Simulation summary

DFT-HSE06 gives Ba1 Bi1 Hg1 Na1 (F-43m) a theoretical widest DOS gap near the Fermi level E_F of 1.090 eV and a theoretical occupied-unoccupied gap of 1.090 eV. In experiments on undoped Lu2Si2O7 (C2/m), the optical gap is 7.15 eV (10 K, exciton peak in synchrotron VUV luminescence excitation). DD-r2SCANH predicts that a Ba-for-Lu substitution in thortveitite-type Lu2Si2O7 (1 out of 6) has a theoretical widest DOS gap near the Fermi level E_F of 6.424 eV, a theoretical occupied-unoccupied gap of 1.268 eV, a total spin magnetic moment of the cell of 1 Bohr magnetons and a maximum site-projected spin moment of 0.315 Bohr magnetons. GW (G0W0 from PBEsol) gives Pb1 Sr3 Te4 (P4/mmm) a theoretical widest DOS gap near the Fermi level E_F of 1.655 eV and a theoretical occupied-unoccupied gap of 1.655 eV. HSE06+D3(BJ) gives As substituting for Te (site 1 of 3) in Ga8Te3Se4S (P1) (1 in 6) a theoretical widest DOS gap near the Fermi level E_F of 0.753 eV and a theoretical occupied-unoccupied gap of 0.000 eV. DFT-r2SCAN gives an Al-for-Ga substitution in Ag2 B1 Ga1 Se4 (I-4) (1 out of 4) a theoretical widest DOS gap near the Fermi level E_F of 1.409 eV and a theoretical occupied-unoccupied gap of 1.409 eV. Measurements on HfO2 (amorphous) find a band gap of 5.7 eV (electron energy loss spectroscopy). DFT-r2SCAN predicts that HfO2 (P42/nmc) has a theoretical widest DOS gap near the Fermi level E_F of 5.264 eV and a theoretical occupied-unoccupied gap of 5.264 eV. DFT-HSE06 gives a Cu-for-Ca substitution in Ca1 Cl6 Li2 Mg1 (R3) (1 out of 4) a theoretical widest DOS gap near the Fermi level E_F of 4.237 eV, a theoretical occupied-unoccupied gap of 2.073 eV, a total spin magnetic moment of the cell of 1 Bohr magnetons and a maximum site-projected spin moment of 0.676 Bohr magnetons. DFT-HSE06 predicts that Al4 Mg1 O8 Zn1 (R3m) has a theoretical widest DOS gap near the Fermi level E_F of 5.292 eV and a theoretical occupied-unoccupied gap of 5.292 eV.